Within rSCAN, NbSiC₂ (R3m) is found to have an E_form of 0.0 eV atom⁻¹.

BeHg₂ZnTe₄ (R3m) was studied in PET-MAD-S 1.6 (machine-learned potential), where its lowest zone-center optical phonon frequency (negative if imaginary) equals 19.50 cm⁻¹.

Ti₄TaC₅ (I4/m) was studied in HSE06, where its V/N equals 10 Å³ per atom.

SnPb4Se5 (R-3m) (-2.4% uniaxial strain along [1-100]) was studied in r²SCAN, where its length of lattice vector a equals 4.276 angstrom, its c lattice constant equals 53.75 angstrom, its crystal density equals 7.744 g/cm^3, its mean NN distance equals 3.046 angstrom, its shortest Sn–X distance (X in the first shell) equals 3.003 angstrom and its distance from Sn to its farthest first-shell neighbor equals 3.024 angstrom.

C₆H₁₀F₆N₂Si (P2/c) (at 4 GPa) was studied in DD-r²SCANH, where its calculated direct gap E_g,dir equals 7.182 eV.

lonsdaleite (C) was studied in GGA-PBEsol, where its polycrystalline transverse sound velocity equals 12.27 km/s and its Debye temperature (elastic) equals 2240 K. In experiments on C (Fd-3m), the transverse speed of sound is 12.35 km/s (295 K, Voigt-Reuss-Hill average of measured elastic constants). In experiments on C (diamond, Fd-3m), the Debye temperature is 2230 K.

Within OFR2, FeRh₄Si₂ (R3̄m) is found to have a V/N of 14 Å³ per atom.

AuCu₂S₂ (I4/mmm) was studied in LDA, where its N(E) within ~0.2 eV of E_F equals 0.193 states/eV per atom.

MgGeP₂ (I4̄2d) was studied in LDA, where its V/N equals 21 Å³ per atom.

Within GGA-PBEsol, MgZnSSe (R3m) is found to have a hole effective mass (harmonic mean over directions) of 0.415 mₑ.

Ru₂Co₂Cu (I4mm) was studied in r²SCAN, where its N(E) within ~0.2 eV of E_F equals 0.970 states/eV per atom, its spin polarisation of the electronic states near the Fermi level equals -17.30 % and its highest spin magnetic moment among all atomic sites equals 1.937 μ_B.

LaYTa₂O₈ (C2) (biaxially strained by +1% in the (001) plane) was studied in r²SCAN, where its V/N equals 13 Å³ per atom.